DFT results

Cd3HgZnTe5 (space group Cm) by DFT (PBEsol) → bulk modulus 43 GPa
BiTaO4 (space group I-4m2), at 5 GPa by RPBE → volume 15.9 Å³ per atom [observed: BiTaO4 (Pnna) at ambient pressure: volume = 13.72 Å³/atom (diffraction)]